Simulation summary

Within r²SCAN, Ga₇Sc in Fm3̄m, no. 225 is found to have a mean atomic volume of 17.6 Å³ per atom.
BaBiSb in P3m1, no. 156 was studied in r²SCAN+rVV10, where its mean atomic volume equals 37.7 Å³ per atom.
Within r²SCAN+U, AgC₂NiO₆ in C2/c, no. 15 is found to have a mean atomic volume of 10.5 Å³ per atom.
Y2PdGa6 in P-3m1 was studied in r²SCAN, where its mean atomic volume equals 18.4 Å³ per atom.
C₁₉H₁₃ClN₂ in P1̄, no. 2 was studied in r²SCAN+rVV10, where its mean atomic volume equals 9.8 Å³ per atom.
PtTl₂ in I4/mcm, no. 140 was studied in r²SCAN, where its mean atomic volume equals 22.6 Å³ per atom. In the lab, it shows a volume of 21.58 Å³/atom (diffraction).
Within r²SCAN, CuPd₈ in I4/mmm, no. 139 is found to have a mean atomic volume of 14.6 Å³ per atom.
GeNaNbO₅ in C2/c, no. 15 was studied in r²SCAN, where its mean atomic volume equals 12.8 Å³ per atom. When GeNaNbO5 (P21/c) is measured, the volume is 12.87 Å³/atom (diffraction).
Sr3Ca2Al9 in R-3m was studied in r²SCAN, where its mean atomic volume equals 24.1 Å³ per atom.
Sr2LaPaN4 in P2/m was studied in r²SCAN, where its mean atomic volume equals 17.8 Å³ per atom.
CoFeRhSe₄ in P4₁22, no. 91 was studied in r²SCAN, where its mean atomic volume equals 19.1 Å³ per atom.
Ag₄AuZn₁₀ in C2/m, no. 12 was studied in r²SCAN, where its mean atomic volume equals 16.2 Å³ per atom.
Within r²SCAN, Na3CePu2S6 in C2/m is found to have a mean atomic volume of 24.2 Å³ per atom.
Mg4In5Al in P4/mmm was studied in r²SCAN, where its mean atomic volume equals 22.4 Å³ per atom.
Within r²SCAN, Al₅PdTi₄ in P4/mmm, no. 123 is found to have a mean atomic volume of 15.7 Å³ per atom.
Within r²SCAN, LaYCuGa in F-43m is found to have a mean atomic volume of 24.1 Å³ per atom.